When BBeO3 (space group P2_1/c, monoclinic) is calculated with r2SCAN, the magnetic moment per atom is 0.00 μB/atom.

When AlSb (space group F-43m) (temperature: 100) is calculated with r²SCAN+rVV10, the max. principal κL (100 K, BTE, r2SCAN) is 226.29 W m⁻¹ K⁻¹, the mean κ_lat at 100 K with no phonon–isotope scattering (r2SCAN phonon BTE) is 263.21 W m⁻¹ K⁻¹, the four-phonon contribution to the total scattering rate of heat-carrying phonons at 100 K (BTE, r2SCAN) is 4.7 %, the phonon mean free path at 50% cumulative lattice thermal conductivity at 100 K (BTE, r2SCAN) is 1815.4 nm, the BTE-calculated LTC along the a axis at 100 K using r2SCAN is 226.29 W m⁻¹ K⁻¹ and the phonon thermal conductivity along b at 100 K from r²SCAN Boltzmann transport calculations is 226.29 W m⁻¹ K⁻¹.

When HfNi3 (space group Pm-3m, cubic) (element: Ni) is calculated with r²SCAN, harmonic, the minimum optical phonon frequency at q = 0 (r2SCAN, imaginary given as negative) is 147 cm-1, the r2SCAN frequency of the highest-lying Γ phonon before the LO-TO correction is 243 cm-1, the lowest r2SCAN vibrational frequency among modes that double the unit cell (negative for an imaginary mode) is 77 cm-1, the wavenumber of the largest imaginary mode at the r²SCAN level (written as negative, 0 if absent) is 0 cm-1, the phonon cutoff frequency from r2SCAN is 251 cm-1 and the avg. phonon freq. (DFT, r2SCAN) is 180 cm-1.

When GdLaO3 (space group Pna2_1, orthorhombic) is calculated with r2SCAN, the mean atomic volume is 15.8 Å³ per atom.

When CO2S12 (space group P-1, triclinic) is calculated with HSE06+D3, the mean atomic volume is 23.4 Å³ per atom.

We ran BEEF-vdW on BiNa3Nd (space group P4/nmm, tetragonal) (remark: 4f levels left out) and found that its calculated bandgap is 0.00 eV.

We ran r2SCAN on the (11-22) surface of PdPo (space group P63/mmc) and found that its E_vac − EF is 4.38 eV.

We ran HSE06 with spin-orbit coupling where it matters, averaged at 300 K on CaPbSe2 (space group P4/mmm, tetragonal) and found that its average effective mass of holes with the HSE06 hybrid functional is 0.08 mₑ.

We ran r2SCAN on BDyO3 (space group R-3c, rhombohedral) (temperature: 300) and found that its max. principal κL (300 K, BTE, r2SCAN) is 4.55 W m⁻¹ K⁻¹, its mean κ_lat at room temperature with no phonon–isotope scattering (r2SCAN phonon BTE) is 4.55 W m⁻¹ K⁻¹, its four-phonon contribution to the total scattering rate of heat-carrying phonons at room temperature (BTE, r2SCAN) is 7.0 %, its phonon mean free path at 50% cumulative lattice thermal conductivity at room temperature (BTE, r2SCAN) is 12.8 nm, its BTE-calculated LTC along the a axis at room temperature using r2SCAN is 4.39 W m⁻¹ K⁻¹ and its phonon thermal conductivity along b at room temperature from r²SCAN Boltzmann transport calculations is 4.39 W m⁻¹ K⁻¹.

When Ag2GaRb3S4 (space group Pna2_1, orthorhombic) is calculated with r²SCAN+rVV10, the modulus of rigidity (G) is 9 GPa and the elastic modulus (E) is 23 GPa.

When CrPt2 (space group Immm, orthorhombic) is calculated with r2SCAN, the formation energy is -0.35 eV/atom.

When BO6SbTe (space group P3, trigonal) is calculated with r²SCAN+rVV10, the ρ_calc is 5.31 g cm⁻³, the energy relative to competing phases is 21 meV atom⁻¹ and the energy of cohesion is 4.86 eV/atom.

In experiments on Bi2O11Ti4 (C2/c), the volume is 12.20 Å³/atom (diffraction). When Bi2O11Ti4 (space group C2/c, monoclinic) is calculated with r²SCAN+U, the mean atomic volume is 12.3 Å³ per atom.

When KMn2Sn2Te8Tl3 (space group P222, orthorhombic) (temperature: 300) is calculated with Boltzmann equation in r²SCAN+rVV10 (remark: without scattering by spins), the mean phonon thermal conductivity κph at room temperature calculated using r2SCAN with van der Waals corrections is 0.35 W m⁻¹ K⁻¹, the minimum over directions of the lattice thermal conductivity κl at room temperature from r2SCAN Boltzmann transport is 0.22 W m⁻¹ K⁻¹ and the lattice thermal conductivity anisotropy ratio κ_max/κ_min at room temperature (BTE, r2SCAN) is 2.60.

When K3Na3Ni4O8 (space group P1) is calculated with r2SCAN, the modulus of rigidity (G) is 22 GPa and the elastic modulus (E) is 55 GPa.

We ran r²SCAN, of the electrons alone, at long wavelengths on SmAcBe2O5 (space group Cc) and found that its birefringence δ is 0.056 and its optical refractive index is 2.007.